First-principles data

MACE-MPA-0 (machine-learned potential) predicts that NaPb3 (P4/mmm) (remark: doubtful) has a Poisson's ratio (Hill average) of 0.338, a longitudinal speed of sound in a polycrystal of 2.351 km/s, a transverse speed of sound in a polycrystal of 1.163 km/s and an elastic Debye temperature of 125.3 K.

RPBE predicts that SrTiO3 (Pm-3m) (on the lattice of SrMnO3) has a Poisson's ratio (Hill average) of 0.246, a longitudinal speed of sound in a polycrystal of 8.556 km/s, a transverse speed of sound in a polycrystal of 4.966 km/s and an elastic Debye temperature of 721.4 K. In the lab, SrTiO3 (perovskite, Pm-3m) shows a longitudinal speed of sound of 8.03 km/s (isotropic aggregate value). In the lab, unstrained SrTiO3 (Pm-3m) shows a Poisson's ratio of 0.236. In the lab, unstrained SrTiO3 (perovskite, cubic, Pm-3m) shows a transverse speed of sound of 4.778 km/s (298 K, Hill average of single-crystal constants, ultrasonic pulse) and a Debye temperature of 689.6 K (298 K, from elastic constants, Hill average of single-crystal constants, ultrasonic pulse).

r²SCAN predicts that zincblende SZn has a Poisson's ratio (Hill average) of 0.301, a longitudinal speed of sound in a polycrystal of 5.560 km/s, a transverse speed of sound in a polycrystal of 2.967 km/s and an elastic Debye temperature of 367.0 K. As measured, it has a Poisson's ratio of 0.29 (sphalerite, CVD material), a longitudinal speed of sound of 5.398 km/s (295 K, Voigt-Reuss-Hill average of measured elastic constants), a transverse speed of sound of 2.56 km/s (sphalerite) and a Debye temperature of 315 K (zincblende).

PBE+D3(BJ) predicts that zincblende InP has a Poisson's ratio (Hill average) of 0.294, a Vickers hardness (empirical estimate) of 4.800 GPa, a longitudinal speed of sound in a polycrystal of 4.782 km/s, a transverse speed of sound in a polycrystal of 2.584 km/s and an elastic Debye temperature of 292.0 K. In the lab, it shows a Poisson's ratio of 0.292 (isotropic average of measured elastic constants), a Vickers hardness of 435 kgf/mm² (sphalerite, square pyramid, H50 load), a longitudinal speed of sound of 5.13 km/s, a transverse speed of sound of 3.1 km/s (zincblende, 300 K) and a Debye temperature of 424 K (zincblende, 200 K, calorimetric).

PBEsol gives antiperovskite InLa₃O a Poisson's ratio (Hill average) of 0.268, a longitudinal speed of sound in a polycrystal of 4.192 km/s, a transverse speed of sound in a polycrystal of 2.362 km/s and an elastic Debye temperature of 267.0 K.

LDA gives rocksalt NSc (Fm3̄m, no. 225) a Poisson's ratio (Hill average) of 0.191, a longitudinal speed of sound in a polycrystal of 10.14 km/s, a transverse speed of sound in a polycrystal of 6.270 km/s and an elastic Debye temperature of 928.9 K. Experiment gives it a Debye temperature of 721 K.

r²SCAN gives MnSe (Fm3̄m, no. 225) (remark: not the ground state) a Poisson's ratio (Hill average) of 0.267, a longitudinal speed of sound in a polycrystal of 4.761 km/s, a transverse speed of sound in a polycrystal of 2.685 km/s and an elastic Debye temperature of 325.1 K. In experiments on it, the Debye temperature is 360 K (cubic).

r2SCAN+rVV10 predicts that B₆Lu (Pm3̄m, no. 221) has a Poisson's ratio (Hill average) of 0.340.

r²SCAN gives FeSi-type RuSi (P2₁3, no. 198) a Poisson's ratio (Hill average) of 0.284, a longitudinal speed of sound in a polycrystal of 6.731 km/s, a transverse speed of sound in a polycrystal of 3.698 km/s and an elastic Debye temperature of 521.3 K.

LDA+U gives KLaO₆Ti₂ (Fm3̄m, no. 225) a Poisson's ratio (Hill average) of 0.257, a longitudinal speed of sound in a polycrystal of 8.295 km/s, a transverse speed of sound in a polycrystal of 4.747 km/s and an elastic Debye temperature of 696.4 K.

PBE predicts that zincblende Si₀.₅Ge₀.₅ has a Poisson's ratio (Hill average) of 0.194, a Vickers hardness (empirical estimate) of 8.609 GPa, a longitudinal speed of sound in a polycrystal of 6.292 km/s, a transverse speed of sound in a polycrystal of 3.878 km/s and an elastic Debye temperature of 454.2 K.

PBE gives AuCu3-type ScIn3 (Pm-3m) a Poisson's ratio (Hill average) of 0.328, a longitudinal speed of sound in a polycrystal of 3.541 km/s, a transverse speed of sound in a polycrystal of 1.793 km/s and an elastic Debye temperature of 210.0 K.

PBEsol predicts that ordered Cs₀.₅Li₀.₅TaO₃ (Fm3̄m, no. 225) (at 2.5 GPa) has a Poisson's ratio (Hill average) of 0.254, a longitudinal speed of sound in a polycrystal of 7.005 km/s, a transverse speed of sound in a polycrystal of 4.022 km/s and an elastic Debye temperature of 567.7 K.

PBE predicts that LiPZn (F4̄3m, no. 216) has a Poisson's ratio (Hill average) of 0.188, a longitudinal speed of sound in a polycrystal of 6.064 km/s, a transverse speed of sound in a polycrystal of 3.758 km/s and an elastic Debye temperature of 490.5 K.

PBE gives NaCl-type BaTe a Poisson's ratio (Hill average) of 0.255, a longitudinal speed of sound in a polycrystal of 3.198 km/s, a transverse speed of sound in a polycrystal of 1.833 km/s and an elastic Debye temperature of 171.1 K.

optB88-vdW gives CsRbSnCl6 (F-43m) a Poisson's ratio (Hill average) of 0.289, a longitudinal speed of sound in a polycrystal of 2.869 km/s, a transverse speed of sound in a polycrystal of 1.562 km/s and an elastic Debye temperature of 167.7 K.

PBEsol predicts that B2 AlIr (Pm3̄m, no. 221) has a Poisson's ratio (Hill average) of 0.324, a longitudinal speed of sound in a polycrystal of 5.278 km/s, a transverse speed of sound in a polycrystal of 2.692 km/s and an elastic Debye temperature of 378.5 K.

LDA predicts that RuCoGa2 (Fm-3m) has a Poisson's ratio (Hill average) of 0.309, a longitudinal speed of sound in a polycrystal of 5.849 km/s, a transverse speed of sound in a polycrystal of 3.075 km/s and an elastic Debye temperature of 443.9 K.

PBEsol predicts that cubic Cl₃KPb has a Poisson's ratio (Hill average) of 0.343.

PBEsol gives HfO₃Sr (Pm3̄m, no. 221) (cell parameters taken from SrTiO₃) a Poisson's ratio (Hill average) of 0.301, a longitudinal speed of sound in a polycrystal of 7.772 km/s, a transverse speed of sound in a polycrystal of 4.148 km/s and an elastic Debye temperature of 605.1 K. Measurements on unstrained HfO3Sr (orthorhombic perovskite, Pnma) find a longitudinal speed of sound of 6118 m/s (ceramic, 298 K, 91% dense, ultrasonic pulse-echo), a transverse speed of sound of 3.531 km/s (ceramic, 298 K, 91% dense, ultrasonic pulse-echo) and a Debye temperature of 490 K (ceramic, from elastic constants, 91% dense, ultrasonic pulse-echo).

PBE predicts that Ge₃N₄ (Fd3̄m, no. 227) (cell parameters taken from Si₃N₄) has a Poisson's ratio (Hill average) of 0.313, a longitudinal speed of sound in a polycrystal of 9.901 km/s, a transverse speed of sound in a polycrystal of 5.168 km/s and an elastic Debye temperature of 845.6 K.

PBE gives 3C-GaP a Poisson's ratio (Hill average) of 0.224, a Vickers hardness (empirical estimate) of 7.417 GPa, a longitudinal speed of sound in a polycrystal of 5.930 km/s, a transverse speed of sound in a polycrystal of 3.536 km/s and an elastic Debye temperature of 420.5 K. As measured, it has a Poisson's ratio of 0.31 (single crystal), a Vickers hardness of 9.22 GPa (sphalerite, 50 g load, square pyramid), a longitudinal speed of sound of 6.33 km/s, a transverse speed of sound of 3.75 km/s and a Debye temperature of 445 K (zincblende).

PBE+D3(BJ) predicts that cubic perovskite AgF₃Mg (cell parameters taken from NaMgF₃) has a Poisson's ratio (Hill average) of 0.303, a longitudinal speed of sound in a polycrystal of 5.379 km/s, a transverse speed of sound in a polycrystal of 2.858 km/s and an elastic Debye temperature of 415.8 K.

optB86b-vdW predicts that sphalerite-type CdTe has a Poisson's ratio (Hill average) of 0.354, a longitudinal speed of sound in a polycrystal of 3.126 km/s, a transverse speed of sound in a polycrystal of 1.486 km/s and an elastic Debye temperature of 151.8 K. When it is measured, the Poisson's ratio is 0.4, the longitudinal speed of sound is 3.4 km/s (zincblende, 300 K), the transverse speed of sound is 1.7 km/s (zincblende, 300 K) and the Debye temperature is 164 K (from elastic constants).

PBEsol gives FLi (Fm3̄m, no. 225) a Poisson's ratio (Hill average) of 0.210, a longitudinal speed of sound in a polycrystal of 7.293 km/s, a transverse speed of sound in a polycrystal of 4.420 km/s and an elastic Debye temperature of 726.1 K. As measured, FLi (Fm-3m) has a Poisson's ratio of 0.214, a longitudinal speed of sound of 7.15 km/s (rock salt, polycrystal), a transverse speed of sound of 4.31 km/s and a Debye temperature of 737 K (calorimetric, from T^3 law near 0 K).

PBE predicts that half-Heusler PtSbSc has a Poisson's ratio (Hill average) of 0.294, a longitudinal speed of sound in a polycrystal of 4.480 km/s, a transverse speed of sound in a polycrystal of 2.420 km/s and an elastic Debye temperature of 288.1 K.

PBEsol predicts that Al₂CoRh (C2/m, no. 12) (remark: not the ground state) has a Poisson's ratio (Hill average) of 0.315, a longitudinal speed of sound in a polycrystal of 6.159 km/s, a transverse speed of sound in a polycrystal of 3.199 km/s and an elastic Debye temperature of 454.5 K.

PBEsol gives ordered Mg₀.₅Cd₀.₅Ga₂O₄ (F4̄3m, no. 216) a Poisson's ratio (Hill average) of 0.335, a longitudinal speed of sound in a polycrystal of 6.660 km/s, a transverse speed of sound in a polycrystal of 3.320 km/s and an elastic Debye temperature of 498.6 K.

AM05 gives B1 AsY a Poisson's ratio (Hill average) of 0.227, a longitudinal speed of sound in a polycrystal of 5.272 km/s, a transverse speed of sound in a polycrystal of 3.133 km/s and an elastic Debye temperature of 358.6 K.

PBE predicts that rock-salt PbTe (Fm-3m) has a Poisson's ratio (Hill average) of 0.242, a longitudinal speed of sound in a polycrystal of 2.996 km/s, a transverse speed of sound in a polycrystal of 1.748 km/s and an elastic Debye temperature of 175.8 K. Measurements on it find a Poisson's ratio of 0.26, a longitudinal speed of sound of 2900 m/s (NaCl type), a transverse speed of sound of 1600 m/s (NaCl type) and a Debye temperature of 176.9 K (from elastic constants, ultrasonic pulse echo).

r²SCAN gives Ba₂NbO₆Y (Fm3̄m, no. 225) a Poisson's ratio (Hill average) of 0.259, a longitudinal speed of sound in a polycrystal of 6.565 km/s, a transverse speed of sound in a polycrystal of 3.745 km/s and an elastic Debye temperature of 501.0 K.

PBEsol gives ordered Cd₀.₅Zn₀.₅Al₂O₄ (F4̄3m, no. 216) a Poisson's ratio (Hill average) of 0.315, a longitudinal speed of sound in a polycrystal of 7.882 km/s, a transverse speed of sound in a polycrystal of 4.095 km/s and an elastic Debye temperature of 632.3 K.